Simulation summary

| Compound | Space group | System | Theory | Remark | Computed largest Eg near the Fermi energy [eV] | Computed gap between the highest occupied and lowest unoccupied levels [eV] | measured |
|---|---|---|---|---|---|---|---|
| Ti2Si3C5 | I-4m2 | - | HSE06 | - | 1.073 | 1.073 | - |
| trigonal ScIn5N6 | P3m1 | neutral vacant indium site (Va_In) (site 5 of 5), 36-atom cell | r2SCAN0 | doubtful | 1.077 | 1.077 | - |
| tetragonal GaAl3As2Sb2 | P-4m2 | neutral native gallium interstitial (Ga_i), 32-atom cell | vdW-DF-cx | - | 0.687 | 0.000 | - |
| ScNbO4 | Pnc2 | - | N12-SX | - | 5.079 | 5.079 | ScNbO4 (monoclinic wolframite-type, P2/c): band gap = 4.8 eV (powder, UV-vis diffuse reflectance) |
| triclinic silver vanadium oxide | P-1 | zirconium dopant on a vanadium site (Zr_V) (site 2 of 2), 1 in 8 | DD-r2SCANH | doubtful: the cells may differ in a second way, such as a distortion that only some of them made, so their differences needn't come from the stated change | 2.304 | 2.304 | Ag2V4O11 (C2/m): band gap = 2.0 eV (nanostructure, diffuse reflectance) |
| Tl2PbZrS4 | C2/c | - | optB88-vdW | - | 0.960 | 0.960 | - |
| rhombohedral calcium zirconate | R-3 | chlorine dopant on an oxygen site (Cl_O), 1 in 18 | HSE06 | - | 5.374 | 0.000 | - |
| triclinic Ge7SbSSe6Te | P1 | close pair | rVV10 | - | 0.225 | 0.225 | - |